Computed values

We ran DFT (r2SCAN) on cubic Ni24Zn8N7 (Pm-3m, no. 221) and found that its ΔEf is -0.2 eV/atom.
When monoclinic gallium(II) sulfide (C2/m, no. 12) is calculated with rev-vdW-DF2, the ΔEf is -0.7 eV/atom. Experiment gives GaS (P63/mmc) a formation enthalpy of -210 kJ/mol (298 K, thermochemical tables).